DFT results

We ran r²SCAN on CrCoSi2 (#4) and found that its D_calc is 6.14 g cm⁻³, its energy relative to the most stable decomposition products is 91 meV atom⁻¹, its E_coh per atom is 4.66 eV/atom and its D(E_F) is 0.42 per eV per atom.
When LuIn2Sn (#123) is calculated with r²SCAN, the shear modulus μ is 20 GPa and the Young's modulus (Y) is 55 GPa.
We ran r²SCAN on BaFe4Sb12 (#204) and found that its D_calc is 7.63 g cm⁻³, its energy relative to the most stable decomposition products is 49 meV atom⁻¹, its E_coh per atom is 3.13 eV/atom and its D(E_F) is 0.33 per eV per atom.
When Ta3Be2 (P4/mbm) is calculated with r²SCAN+rVV10, the magnetic moment per atom is 0.0 μ_B/atom.
When Sr2LaBeO5 (Pnma) is calculated with r²SCAN+rVV10, the cell volume per atom is 13 Å³ per atom.
We ran r²SCAN on La2PdCu3 (#69) and found that its formation energy is -0.4 eV/atom.
When manganese titanate-II (temperature: 300, mass of: Mn, mass: 24.0) is calculated with Boltzmann equation in r²SCAN+U, with Mn's mass set to 24 (remark: without scattering by spins), the lattice thermal conductivity along the b axis at 300 K (BTE, r2SCAN+U) with the atomic mass of one element modified is 8.90 W/m·K and the r²SCAN+U Boltzmann transport lattice thermal conductivity κ_lat along c at 300 K with one element assigned a different mass is 8.27 W/m·K.
When the (10-12) face of KLiS (#194) is calculated with r²SCAN, the surface energy σ is 0.5 J/m².
We ran HSE on perovskite samarium scandate (remark: 4f levels left out) and found that its calculated band-gap energy is 6.3 eV. In the lab, SmScO3 (Pnma) shows a band gap of 5.55 eV (film, ellipsometry).
We ran r²SCAN on Cu3TaSe2S2 (Cmm2) and found that its D_calc is 5.68 g cm⁻³, its energy relative to the most stable decomposition products is -2 meV atom⁻¹ and its E_coh per atom is 4.49 eV/atom.
When the (1 1 -2) face of ScTi5N4 (#12) is calculated with r²SCAN, the surface energy σ is 1.7 J/m².
When Mn6Fe7 (#139) is calculated with r²SCAN, the D_calc is 7.12 g cm⁻³, the E_coh per atom is 3.98 eV/atom and the D(E_F) is 0.703 per eV per atom.
When MgZnO2 (P3m1) (temperature: 300, mass of: Mg, mass: 65.4) is calculated with Boltzmann equation in r²SCAN, with Mg's mass set to 65.4, the average lattice thermal conductivity at 300 K (BTE, r2SCAN) with the atomic mass of one element changed is 49.39 W/m·K, the largest principal value of the r2SCAN BTE lattice thermal conductivity tensor at 300 K with the mass of one element artificially altered is 50.77 W/m·K, the lattice thermal conductivity along the least conductive direction at 300 K (BTE, r2SCAN, one element's atomic mass modified) is 46.64 W/m·K, the κ_lat anisotropy ratio (max/min) at 300 K from the r2SCAN phonon BTE with mass substitution on a single element is 1.09, the mean phonon thermal conductivity of the isotopically pure crystal at 300 K from the Boltzmann transport equation in r2SCAN, with the mass of one element altered is 55.90 W/m·K and the mean fractional linewidth ⟨Γ/ω⟩ at T = 300 K from the phonon BTE (r2SCAN, one element assigned a different mass) is 0.74 %.
When the (1 1 0) face of CaNb2O(P4O13)(P2O7) (#12) is calculated with r²SCAN, the surface energy σ is 0.7 J/m².
When CrFe14Si (#65) is calculated with r²SCAN, the shear modulus μ is 64 GPa and the Young's modulus (Y) is 171 GPa.
When the (0001) surface of ScInS3 (R3m) is calculated with r²SCAN+rVV10 (remark: may be polar), the surface energy σ is 0.3 J/m².
We ran r²SCAN on Li2Pt3Ge (#166) and found that its cell volume per atom is 16 Å³ per atom.
We ran r²SCAN+rVV10 on AgTaS2 (P63mc) and found that its cell volume per atom is 18 Å³ per atom.
When AgHgAsO4 (#43) is calculated with Meep, on r²SCAN+rVV10, the ER of the wire-grid polarizer (WGP) at 365 nm is 5.1 dB and the wire-grid polarizer transmittance at 365 nm is 83 %.
We ran r²SCAN on Ba3Mn2O8 (barium manganate(V)) (#166) (temperature: 100, grain: 150) (remark: without scattering by spins) and found that its phonon thermal conductivity κ_ph in the direction where it is highest, from the Boltzmann equation with r2SCAN at 100 K is 3.19 W/m·K, its κ_L (avg., isotopically pure, 100 K, r2SCAN-BTE) is 2.72 W/m·K, its aa component of the lattice thermal conductivity tensor at 100 K (BTE with r2SCAN force constants) is 2.47 W/m·K, its κ_L along b at 100 K (r2SCAN, phonon BTE) is 2.47 W/m·K and its lattice thermal conductivity along the c axis at 100 K (BTE, r2SCAN) is 3.19 W/m·K.
We ran r²SCAN+U on Mn3Cr2Si3O12 (Ia-3d) and found that its maximum on-site magnetic moment is 4.39 μ_B, its volume magnetization μ_0M is 1.20 T and its energy change from FM to the most stable non-FM ordering is 1 meV per magnetic atom.
When Sc2C (discandium carbide) (#164) is calculated with DFT-LDA, the cell volume per atom is 17 Å³ per atom.
We ran r²SCAN on Si2BP (#17) and found that its D_calc is 2.62 g cm⁻³, its energy relative to the most stable decomposition products is 183 meV atom⁻¹ and its E_coh per atom is 4.79 eV/atom.
We ran isotropic Eliashberg theory in r²SCAN on Sr2Pd3As3 (#71) and found that its superconducting critical temperature T_c (isotropic Migdal–Eliashberg, r2SCAN, with any spin–orbit coupling correction) is 0.4 K.